First-principles data

TiY<sub>2</sub>N<sub>3</sub> (Immm, No. 71) by r²SCAN => shear modulus 141 GPa, Young's modulus 341 GPa
Ag16Cu8OsO4(PO4)7 (P1), (10-1) surface by r²SCAN (remark: may be polar) => surface energy 0.44 J/m2
Ag<sub>2</sub>BaTlTe<sub>4</sub> (I4mm, No. 107) by r²SCAN => energy of formation -0.66 eV/atom
V<sub>3</sub>CAs (Cmcm, No. 63) by PBEsol => volume 11.7 Å³/atom; vs observed: volume = 12.21 Å³/atom (diffraction)
Nd<sub>4</sub>PTe<sub>3</sub> (Cmmm, No. 65) by r²SCAN => volume 30.7 Å³/atom
BiScO4 (P2/c) by r²SCAN => energy of formation -2.14 eV/atom
GdMgGa (P-62m), (21-31) surface by r²SCAN => surface energy 1.20 J/m2
rhombohedral Al4C3 (R-3m), (0001) surface by r²SCAN => semilocal electron affinity 2.43 eV, semilocal ionisation energy 4.13 eV
Zn<sub>24</sub>Hg<sub>7</sub>SrSe<sub>32</sub> (Cm, No. 8) by HSEsol => volume 24.0 Å³/atom
NiHoSi<sub>2</sub> (Cmcm, No. 63) by r²SCAN => elongation of the equilibrium shape 1.16, flatness of the equilibrium shape 1.01, share of the equilibrium shape on its main form of face 49 %, mean surface energy of the equilibrium shape 1.55 J/m², formation energy of a 5 nm particle -0.686 eV per atom, sphericity of the equilibrium shape 0.95
triclinic WO3 (P-1) by HSE06 => calculated band gap 3.18 eV; vs observed: band gap = 2.6 eV (δ (triclinic), before transition to ε phase near -40 C)
CoZn<sub>2</sub>TeO<sub>6</sub> (C2/c, No. 15) by r2SCAN+U => calculated least direct gap 1.72 eV, calculated band gap with spin-orbit coupling 1.72 eV
TmYO<sub>4</sub> (Cm, No. 8) by r²SCAN => energy of formation -3.28 eV/atom
tetragonal AuCsI<sub>3</sub> perovskite (I4/mmm, No. 139) by r2SCAN+rVV10 => net moment 0.00 μB/atom
LaMgNi2Ge2 (P-3m1), (10-12) surface by r²SCAN => adsorption energy of whole NH3 in r2SCAN -0.93 eV
Pd<sub>7</sub>Fe (I4/mmm, No. 139) by r²SCAN => energy of the cheapest swap of two unlike atoms 0.26 eV